First-principles data

formula & symmetry & system & functional & remark & result & experiment \\
\hline
Hg4ZnSe5 & R3m & temperature: 300, mass of: Hg, mass: 112.4 & Boltzmann equation in r²SCAN, with Hg's mass set to 112.4 & - & mean phonon Γ/ω at 300 K (r2SCAN BTE, atomic mass of one species altered) 17.02 % & - \\
weberite Ca2Sb2O7 & - & - & HSE06 & - & HSE06 BTE lattice thermal conductivity κ_L in the best-conducting direction at 300 K 3.28 W/m-K; HSE06 gain in phonon thermal conductivity at 300 K on removing isotope scattering 0.21 % & - \\
In2SiO5 & No. 141 & (001) facet & r2SCAN & - & E_surf 1.14 J/m² & - \\
TaNbSe & No. 129 & - & r²SCAN+rVV10 & - & rigidity modulus 53 GPa; Young's modulus of elasticity 132 GPa & - \\
Sc2TlS & No. 166 & - & r2SCAN & - & mean atomic volume 21.0 Å3/atom & - \\
BaFe2OS2 & No. 59 & - & Boltzmann equation in r²SCAN & without scattering by spins & r2SCAN Boltzmann-transport lattice thermal conductivity anisotropy (highest/lowest direction) at 300 K 1.59; 300 K lattice thermal conductivity (LTC) in the lowest-κ direction from r2SCAN Boltzmann transport calculations 3.48 W/m-K; directionally averaged lattice contribution to the thermal conductivity at 300 K (DFT, r2SCAN) 4.33 W/m-K & - \\
MgSiAsP & I212121 & (012) surface & r2SCAN & - & IP 5.42 eV & - \\
Ti5Nb2O14 & No. 65 & - & HSEsol & the magnetic order is undecided & maximum local moment m_max 0.62 μ_B; volume magnetization μ_0M 0.00 T; energy of the lowest non-ferromagnetic order relative to the ferromagnetic state -3 meV per magnetic atom & - \\
9R Li & No. 166 & - & r2SCAN & - & e-ph-limited resistivity at 300 K, minimised over current direction 8.72 μΩ cm & - \\
Mn6Rh6Ga3Ge & No. 166 & (0001) facet & r2SCAN & - & E_surf 1.59 J/m² & - \\
ilmenite-type CuVO3 & R-3 & - & DD-r²SCANH with spin-orbit coupling & - & calculated band gap 1.00 eV & - \\
ZrTiTe4 & P2/m & - & vdW-DF3-opt2 & - & formation enthalpy -0.79 eV/atom & - \\
Ba4O3 & Pm-3m & (211) surface & r²SCAN+rVV10 & - & E_surf 0.60 J/m² & - \\
RuVO4 & No. 65 & - & r2SCAN & - & maximum local moment m_max 0.96 μ_B; volume magnetization μ_0M 0.17 T; magnitude of the spin polarization at the Fermi level 80 %; energy of the lowest non-ferromagnetic order relative to the ferromagnetic state -38 meV per magnetic atom & - \\
Ru5Si3 & Pbam & - & PBEsol & - & formation enthalpy -0.49 eV/atom & - \\
SbAsSe3 & No. 62 & - & a photodiode's simulation (drift-diffusion, with HSE06's gap and AMSET on r²SCAN's bands) & - & photodetector bandwidth 5.05 GHz; bandwidth-efficiency product 5.05 GHz; saturation current density J_sat 5821.7 A/cm² & - \\
Sr4Ta2O9 & P-3c1 & - & Boltzmann equation in r²SCAN & - & fractional contribution of intermode tunnelling to κ_ph at T = 300 K from the phonon Boltzmann equation in r2SCAN 24.57 %; r2SCAN Boltzmann-transport lattice thermal conductivity anisotropy (highest/lowest direction) at 300 K 1.22; minimum over directions of the r2SCAN lattice thermal conductivity (LTC) at 300 K 1.69 W/m-K; mean fractional phonon linewidth at T = 300 K from r²SCAN Boltzmann transport calculations 3.91 %; mean κ_lat at T = 300 K obtained by solving the phonon Boltzmann equation with r2SCAN force constants 1.82 W/m-K & - \\
ErNi2Si2 & No. 139 & - & r2SCAN & - & rigidity modulus 77 GPa; Young's modulus of elasticity 198 GPa & - \\
Sr3MnN3 & No. 176 & - & r2SCAN & - & mass density 4.49 g/cc; signed distance to the hull of all other phases (positive above) -26 meV per atom; cohesive energy E_c 4.17 eV/atom; density of states at the Fermi level 0.45 per eV per atom & - \\
Hf2TiC3 & No. 164 & - & r2SCAN & - & K_0 247 GPa & - \\
SrGa2O4 & P21/c & - & HSE06 & - & calculated band gap 4.93 eV & SrGa2O4 (phase not stated): optical gap 4.7 eV (optical absorption) \\
V7O13 & No. 2 & - & r²SCAN+U & - & mean atomic volume 10.1 Å3/atom & volume 9.93 Å³/atom (diffraction) \\
Y2Co3Ga9 & Cmcm & - & r2SCAN & - & mean atomic volume 15.4 Å3/atom & - \\
SmGd3Al4O12 & No. 6 & (100) facet & r2SCAN & - & E_surf 1.79 J/m² & - \\